First-principles data

| Compound | Space group | Case | Theory | Remark | Result | expt. |
|---|---|---|---|---|---|---|
| GaAl3N4 | Cc | O substituting for N (site 4 of 4), 1 in 16 | GGA-PBEsol | - | theoretical largest energy gap near the Fermi level 2.627 eV; theoretical gap between the highest occupied and lowest unoccupied levels 0.000 eV | Al0.75Ga0.25N (alloy, wurtzite, P63mc): band gap = 5.25 eV (film, 300 K, deep-UV photoluminescence) |
| (001) K2Pd3Te4 surface | No. 69 | thickness t = 20.2 Å | GGA-PBEsol | - | valence band maximum below the vacuum level 3.48 eV | - |
| Nb2Co3Zn2 | R-3m | (10-11) surface, 10.7 Å film | SOGGA | doubtful: it includes the strain energy of another functional's geometry | surface energy γ 2.60 J/m² | - |
| (100) In3P2As surface | No. 5 | thickness t = 18.9 Å | HSE | - | electron affinity χ 4.04 eV | - |
| IrSn4 | No. 12 | neutral point defect H_i, 30 atoms per supercell | GGA-PBEsol | - | D(E) averaged from about 0.4 eV below to about 0.4 eV above E_F 0.372 states/eV per atom | - |
| La6PS5 | C2/m | (010) surface, 6.2 Å film | HSE | - | theoretical VBM–CBM gap 0.00 eV | - |
| Pb2SrCaTe4 | P2/m | - | r²SCAN | - | volume 35.3 A^3/atom | - |
| Ru3CoRh2Al6 | No. 65 | - | r²SCAN | - | calculated density 7.796 g/cm^3; mean distance to the closest neighbouring atom 2.544 Å; a 4.188 Å; b-axis length 12.56 Å; c-axis lattice parameter 5.910 Å; mean Co–neighbor distance (8 nearest neighbors) 2.560 Å | - |
| (001) NiSiO3 surface | No. 15 | thickness t = 7.3 Å | r²SCAN | doubtful: the cells may differ in a second way, such as a distortion that only some of them made, so their differences needn't come from the stated change | valence band maximum below the vacuum level 6.26 eV | - |
| Ag3NbSe2Te2 | No. 35 | point defect Zn_Ag (site 2 of 2), 1-in-12 replacement | HSE | - | theoretical largest energy gap near the Fermi level 0.677 eV; theoretical gap between the highest occupied and lowest unoccupied levels 0.631 eV; net spin magnetisation per cell 1 μ_B; highest spin magnetic moment among all atomic sites 0.416 μ_B | - |
| Ga2S3 | - | Zn substituting for Ga (6-fold site) in a sheet, 1 in 16 | MACE-MPA-0 (machine-learned potential) | - | energy of substitution 0.39 eV | - |
| (110) Y4CN surface | No. 74 | thickness t = 10.0 Å | GGA-PBEsol | - | work function φ 2.79 eV | - |